Calculated properties

Crystal & Space group & Case & measured & Theory & Remark & Result \\
\hline
AlTaO4 & Cmmm & +2% biaxial strain in the (100) plane & unstrained AlTaO4 (C2/m): volume 11.73 Å³/atom (diffraction) & DFT (PBEsol) & - & average volume per atom 11 Å^3/atom \\
Ti3Si & P42/n & - & - & DFT-LDA & - & density of states N(E) averaged over approximately E$_F$ ± 0.4 eV 1.210 states/eV per atom \\
Cs3BrI2 & P4/mmm & - & - & DFT (PBEsol) & - & cell parameter a 4.423 Å; unit-cell parameter c 13.30 Å; theoretical density 4.675 g/cm³; mean distance to the closest neighbouring atom 3.811 Å \\
Na2NiO2 & Immm & +2% uniaxial strain along [100] & - & DFT (r2SCAN) & - & lowest Γ-point phonon frequency excluding acoustic modes (imaginary reported as negative) 149.2 cm^-1 \\
tetragonal Ni$_5$PdCoFe$_7$ & P4mm & - & - & vdW-DF-C09 & doubtful: it includes the strain energy of another functional's geometry & ΔE$_f$ 0.0 eV/atom \\
monoclinic FeNi$_3$ & C2/m & - & - & MACE-MPA-0 (machine-learned potential) & - & ΔE$_f$ 0.0 eV/atom \\
cubic SnAsF & F-43m & - & - & DFT (PBE) & - & average volume per atom 20 Å^3/atom \\
orthorhombic AlB$_6$N$_6$As & Fmm2 & - & - & PBE+D3(BJ) & - & theoretical density 2.764 g/cm³; mean distance to the closest neighbouring atom 1.495 Å; cell parameter a 2.649 Å; unit-cell parameter b 6.747 Å; unit-cell parameter c 33.73 Å; mean As-site bond distance (CN = 3) 1.908 Å \\
trigonal ordered Ga$_{0.5}$Al$_{0.5}$Sb & P3m1 & - & - & HSE06@PBE & - & theoretical VBM–CBM gap 0.7 eV \\
siderite (FeCO$_3$) & - & (0001)-layered antiferromagnetic order & - & HSE03 & - & magnetic moment per atom 0.0 μB per atom \\
SnPbSi & Pm & - & - & PET-MAD-S 1.6 (machine-learned potential) & - & ΔE$_f$ 0.2 eV/atom \\
triclinic VMnLi$_2$F$_{10}$ & P-1 & - & - & PBE+U & - & largest local magnetic moment (spin contribution) 2.980 Bohr magnetons \\
NbCoAl2 & P4/mmm & +0.75% shear strain between [110] and [001] & - & PET-OMat-S (machine-learned potential) & - & strain energy 0.258 meV per atom; tangential stress 0.756 GPa \\
monoclinic TaNa$_2$O$_3$ & C2/m & - & - & DFT (r2SCAN) & - & theoretical density 6.564 g/cm³; mean distance to the closest neighbouring atom 2.103 Å; cell parameter a 5.503 Å; unit-cell parameter b 9.119 Å; unit-cell parameter c 5.798 Å; angle between the a and c axes of the conventional cell 107.0 ° \\
monoclinic NbYO$_4$ & P2/c & Pc starting geometry & - & LAK & doubtful: it includes the strain energy of another functional's geometry & ΔE (vs. P2/c phase) 0.01 meV per atom \\
cubic TcO$_3$ & Pm-3m & - & - & DFT (PBE) & without LO-TO splitting & maximum zone-center phonon frequency (no LO-TO splitting) 620 cm^-1 \\
AlB2-type HfB$_2$ & P6/mmm & - & - & DFT (PBEsol) & - & lowest Γ-point phonon frequency excluding acoustic modes (imaginary reported as negative) 450.1 cm^-1 \\
Nb2Cd3P4 & P-43m & - & - & DFT-LDA & - & density of states N(E) averaged over approximately E$_F$ ± 0.2 eV 0.670 states/eV per atom \\
orthorhombic ordered Ta$_{0.5}$Nb$_{0.5}$As$_{0.5}$P$_{0.5}$ & Imm2 & +2% (001) biaxial strain & - & DFT (PBE) & - & average volume per atom 17 Å^3/atom \\
tetragonal In$_2$Ba & P4/nmm & -3% [110] uniaxial strain & - & PET-OMAD-S (machine-learned potential) & without LO-TO splitting & maximum zone-center phonon frequency (no LO-TO splitting) 131 cm^-1 \\
orthorhombic ordered Ga$_{0.5}$Al$_{0.5}$BN$_2$ & Pmm2 & - & - & DFT-LDA & - & electron effective mass m* 0.51 m₀ \\
Mg6TeSO12 & R-3 & - & - & DFT (r2SCAN) & - & electron effective mass m* 0.47 m₀ \\
rhombohedral Fe$_3$RuSi$_4$ & R3 & - & - & PET-OMat-S (machine-learned potential) & - & average volume per atom 12 Å^3/atom \\
trigonal ordered HgS$_{0.5}$Se$_{0.5}$ & P3m1 & -2.25% (0001) biaxial strain & - & Stillinger-Weber (force field) & - & lowest Γ-point phonon frequency excluding acoustic modes (imaginary reported as negative) 49.77 cm^-1 \\
TaSi3C4 & P3m1 & - & - & PET-MAD-S 1.6 (machine-learned potential) & without LO-TO splitting & maximum zone-center phonon frequency (no LO-TO splitting) 897 cm^-1 \\
layered NiLiO$_2$ & R-3m & -0.75% (0001) biaxial strain & - & PET-OMat-S (machine-learned potential) & - & strain energy 0.902 meV per atom; mean in-plane stress σ$_∥$ (positive = tensile) -2.242 GPa \\
CuAu-I-type GaAs$_{0.5}$Sb$_{0.5}$ & - & - & - & DFT (PBE) & - & ΔE$_f$ -0.2 eV/atom \\
cubic MgO & Fm-3m & +1.5% [111] uniaxial strain & unstrained MgO (Fm-3m): volume 9.34 Å³/atom (diffraction) & rigid-ion Morse (force field) & - & average volume per atom 10 Å^3/atom \\
rhombohedral Ta$_5$Zr$_3$C$_8$ & R-3m & - & - & DFT (PBEsol) & - & ΔE$_f$ -0.8 eV/atom \\
K2SnBr6 & P21/c & -1.5% biaxial strain in the (001) plane, other dimensions held & - & DFT (r2SCAN) & doubtful & directionally averaged hole effective mass (harmonic mean) 3.149 m₀ \\
cubic ordered Mg$_{0.75}$Cd$_{0.25}$O & Pm-3m & biaxially strained by +2% in the (001) plane, cell otherwise fixed & - & PET-OMAD-S (machine-learned potential) & - & strain energy 8.676 meV per atom; mean in-plane stress σ$_∥$ (positive = tensile) 6.171 GPa \\
tetragonal Ni$_3$Ru$_3$ZrSc & P-4m2 & at 7.5 GPa & - & DFT (PBEsol) & - & average volume per atom 13 Å^3/atom \\